Computed values

Q: What does PBEsol give for Ir3S8 [R-3, #148]?
A: The electronic DOS in a window of about ±0.4 eV centered on the Fermi energy is 0.271 states/eV per atom.

Q: What does HSE06 give for kosmochlor (NaCrSi2O6)?
A: The calculated largest Eg near the Fermi energy is 4.842 eV, the calculated energy of the lowest unoccupied state relative to the highest occupied state is 4.842 eV and the largest local spin magnetic moment μ_spin is 2.588 μB.
Measurements on it find an ordered moment of 2.3 μB (for Cr).

Q: What does r2SCAN give for ZrPtGe [Pnma]?
A: The E_f is -1.1 eV/atom.

Task: estimate the LDA result for a (110)-oriented surface of L10 FeNi (slab thickness = 5.2 Å).
Answer: magnetization M 1.7 μ_B/atom

Q: What does r2SCAN give for a (11-20)-oriented surface of RbNaTlBi [R3m, #160] (slab thickness = 7.9 Å)?
A: The calculated minimum direct energy gap is 0.557 eV.

Task: estimate the BLYP result for neutral Li on the Si site in LiScNiSi [F-43m, #216] (32-atom cell, μi = μi(pure element)) (remark: doubtful: it includes the strain energy of another functional's geometry).
Answer: ΔEf 2.7 eV

Task: estimate the r2SCAN result for a neutral W monovacancy in WPd6Zn [P4/mmm, #123] (32-site supercell).
Answer: electronic DOS in a window of about ±0.4 eV centered on the Fermi energy 0.663 states/eV per atom

Task: estimate the LDA result for a neutral Mg vacancy in NiAs-type MgSe [P63/mmc] (36-atom cell, Se-rich) (remark: doubtful: it includes the strain energy of another functional's geometry).
Answer: ΔEf 1.8 eV

Q: What does HSE06 give for a (11-20)-oriented surface of Mg2Cd3S3Te2 [R3m, #160] (slab thickness = 8.5 Å)?
A: The calculated energy band gap is 2.4 eV.

Task: estimate the r²SCAN+rVV10 result for LiMnPt2Sn2 [P-4m2, #115].
Answer: calculated energy band gap 0.0 eV

Task: estimate the SG4 result for Zn substituting for Ni in MoPtNi4 [F-43m] (1 in 16).
Answer: electronic DOS in a window of about ±0.4 eV centered on the Fermi energy 0.998 states/eV per atom

Q: What does r2SCAN give for Mg2ZrAu2Ga2 [C2/m, #12]?
A: The atomic volume is 19 Å³/atom.

Task: estimate the Stillinger-Weber (force field) result for Cd4TeSe2S [Cm, #8].
Answer: shear modulus (VRH average) 29.36 GPa, Young's modulus E in the Hill approximation 74.15 GPa, maximum zone-centre vibrational frequency of the computational cell 341.5 cm^-1, mixing energy relative to Cd2SeS and Cd2TeSe in the Pmc21 structure 15.97 meV per atom, Poisson's ratio from the Hill-averaged bulk and shear moduli 0.263 and isotropic aggregate VP 4.036 km/s

Q: What does r2SCAN give for the neutral N interstitial in La2Sn5 [P2/m, #10] (28-site supercell)?
A: The largest atomic shift in the host crystal is 0.370 angstrom.

Task: estimate the r²SCAN+D3(BJ)-ATM+SOC result for a (010)-oriented surface of La6GeTe3S2 [C2/m, #12] (slab thickness = 19.3 Å).
Answer: work function φ 2.4 eV

Q: What does PET-OMAD-S (machine-learned potential) give for S substituting for P (site 3 of 6) in In3Ga4P6As [Imm2] (1 in 12)?
A: The substitutional energy is -0.2 eV.

Q: What does PBEsol give for the (100) surface of RaPo3 [P4/mbm] (12.3 Å film)?
A: The EA is 4.0 eV.

Task: estimate the LDA result for a (11-20)-oriented surface of Hg2Zn2S3Te [P3m1, #156] (slab thickness = 6.1 Å).
Answer: EA 4.3 eV

Task: estimate the PBEsol result for a neutral Cs monovacancy in Cs2BiF6 [P-3m1, #164] (27-site supercell) (remark: doubtful: the average over energy may be far from the value at the Fermi level itself, and can even change the other way).
Answer: electronic DOS in a window of about ±0.4 eV centered on the Fermi energy 0.315 states/eV per atom

Task: estimate the mBEEF result for a neutral Al-on-Sb antisite (site 2 of 2) in Al5As3Sb2 [R3m] (40-atom cell, from the pure elements) (remark: doubtful: it includes the strain energy of another functional's geometry).
Answer: ΔEf 2.3 eV

Task: estimate the HSE06 result for the (100) surface of ScAlTa2O8 [Cmmm] (9.7 Å film).
Answer: avg. NN distance rNN 1.887 angstrom, film thickness (nucleus to nucleus) 8.974 angstrom and shortest interatomic contact 1.744 angstrom

Q: What does r2SCAN give for a Cd dopant on an Au site in Au4Ag [C2/m, #12] (site fraction 1/24)?
A: The electronic DOS in a window of about ±0.4 eV centered on the Fermi energy is 0.261 states/eV per atom.

Q: What does OFR2 give for MnAgAl2 [P4/mmm, #123]?
A: The electronic DOS in a window of about ±0.2 eV centered on the Fermi energy is 0.389 states/eV per atom, the Fermi velocity averaged over the Fermi surface is 5.157 10⁵ m/s, the spin polarization near the Fermi level is 18.44 % and the largest local spin magnetic moment μ_spin is 2.548 μB.

Q: What does HSE06 give for a (100) thin film of Mn2Ga5 (ca. 9 Å thick)?
A: The electronic DOS in a window of about ±0.2 eV centered on the Fermi energy is 0.346 states/eV per atom, the spin polarization near the Fermi level is -16.36 % and the largest local spin magnetic moment μ_spin is 3.887 μB.